DFT results

Formula  Space group  experiment  Theory  Volume [Å³/atom]
ordered ZnTe0.25Se0.75  I-42m  -  r2SCAN meta-GGA  24.1
Sr7Nb6O21  R-3  volume = 13.20 Å³/atom (diffraction)  r2SCAN+rVV10  13.2
ZrPtCu4  F-43m  -  r2SCAN meta-GGA  13.4
Sr2Te5  Cmcm  -  r2SCAN+rVV10  33.2
KPbF5  C2/c  -  r2SCAN meta-GGA  20.5
La8Ge3Te4S  R-3m  -  r2SCAN+rVV10  31.7
La12Ni23Rh36Au  P-6m2  -  r2SCAN meta-GGA  16.1
Sr5Pt2Zn5  Cmcm  -  r2SCAN meta-GGA  26.6
ScNi2Ge  P63/mmc  -  r2SCAN meta-GGA  14.1
Zr3Co8Cu  R3m  -  r2SCAN meta-GGA  13.4
SrAg5  P6/mmm  volume = 21.29 Å³/atom (diffraction)  r2SCAN+rVV10  21.2
Cu3NbTe4  I-42m  -  r2SCAN+rVV10  26.6
Ru16SnSi15  Fm-3m  -  r2SCAN meta-GGA  12.7
Zr6C2N  P42/mnm  -  r2SCAN meta-GGA  16.8
ordered Ba3La2Ti2Ta0.25Nb1.75O15  P3m1  -  r2SCAN meta-GGA  13.4
Y3Rh5Ga2  R-3m  -  r2SCAN meta-GGA  17.5